Computed values

[DFT (PBEsol)] sodium hydrogen selenide (NaHSe) in #11: Debye temperature from elastic wave velocities = 193.7 K
[Tersoff (force field)] ordered Ge₀.₈₇₅Si₀.₁₂₅ in #115: volume = 22 Å³/atom
[DFT (PBEsol)] CuAl2-type AgIn₂, +1.5% [110] uniaxial strain, lateral dimensions fixed: near-Fermi-level density of states (DOS, window half-width ≈ 0.2 eV) = 0.399 states/eV per atom, strain energy = 1.158 meV/atom, axial stress under uniaxial loading (tensile positive) = 1.083 GPa
[WC] SnMgSSe, 2D slab, +0.75% in-plane biaxial strain: direction-averaged hole mass mh (harmonic mean) = 1.404 m0, strain energy = 1.204 meV/atom, mean normal membrane stress (tension positive) = 0.673 N/m
[DFT (r2SCAN)] anticotunnite magnesium silicide: volume = 19 Å³/atom [experiment: Mg2Si (Fm-3m): volume 21.34 Å³/atom (diffraction)]
[hybrid DFT (HSE06)] Ta₄V₃CrFe₄ in #10: near-Fermi-level density of states (DOS, window half-width ≈ 0.4 eV) = 0.586 states/eV per atom
[WC] divanadium nitride (V₂N) in #136: near-Fermi-level density of states (DOS, window half-width ≈ 0.2 eV) = 0.887 states/eV per atom
[DFT (PBEsol)] In₂CF₂ in #164 (remark: without LO-TO splitting): highest-frequency Γ mode without LO–TO splitting = 455 cm-1
[hybrid DFT (HSE06)] TaNbNiAl5 in Pmm2: calculated Eg = 0.0 eV
[r2SCAN+D3(BJ)] C4H8N2OS in P21/c, at 4 GPa (remark: doubtful: the cell may not be fully relaxed; without LO-TO splitting): highest-frequency Γ mode without LO–TO splitting = 3544 cm-1
[DFT (r2SCAN)] Sc₄Zr₂Al₂SiC in #139: volume = 21 Å³/atom
[LAK] LaIrAs in #109, -4.5% [100] uniaxial strain, lateral dimensions fixed (remark: doubtful: the average over energy may be far from the value at the Fermi level itself, and can even change the other way): near-Fermi-level density of states (DOS, window half-width ≈ 0.2 eV) = 0.498 states/eV per atom
[hybrid DFT (HSE06)] LaCuSe₂ in #194: E_form = -1.4 eV/atom
[DFT-LDA] BaPt₂P in #141, +4.5% (110) biaxial strain: near-Fermi-level density of states (DOS, window half-width ≈ 0.2 eV) = 0.336 states/eV per atom, strain energy = 39.43 meV/atom, average in-plane stress (tensile positive) = 5.598 GPa
[DFT (PBEsol)] LiScSe₂ in #156: calculated Eg^dir = 1.945 eV
[DFT (r2SCAN)] Mg₂SnHg₂S₅ in #160: volume = 20 Å³/atom
[DFT (r2SCAN)] Mg₃ScTe₄ in #65: volume = 26 Å³/atom
[r2SCAN+rVV10] HfIrFeB₂ in #119: near-Fermi-level density of states (DOS, window half-width ≈ 0.2 eV) = 0.579 states/eV per atom
[SevenNet-l3i5 (machine-learned potential)] stannite-type copper cadmium tin selenide, under uniaxial strain of -2% in the [100] direction: volume = 25 Å³/atom [experiment: unstrained Cu2CdSnSe4 (I-42m): volume 24.26 Å³/atom (diffraction)]
[DFT (PBEsol)] CrAl3 in I4/mmm: ρ = 3.904 g/cm³, avg. NN distance rNN = 2.659 Å, a = 3.760 Å, lattice parameter c = 7.998 Å, average Al-site bond length (12 nearest neighbors) = 2.716 Å
[MACE-MPA-0 (machine-learned potential)] Mg3CdZn3O7 in R3m: compression modulus = 112 GPa
[HSE06+D3(BJ)] bismuth germanate (Bi₄Ge₃O₁₂) in #139: calculated Eg^dir = 3.398 eV, median energy of optical excitations = 7.963 eV [experiment: Bi4Ge3O12 (eulytite, I-43d): band gap 4.1 eV (298 K, approximate)]
[DFT (r2SCAN)] Pd₂NCl in #187, constrained to the Cu₂NCl lattice: near-Fermi-level density of states (DOS, window half-width ≈ 0.4 eV) = 0.771 states/eV per atom
[rVV10] He in Im-3m: calculated Eg^dir = 18.44 eV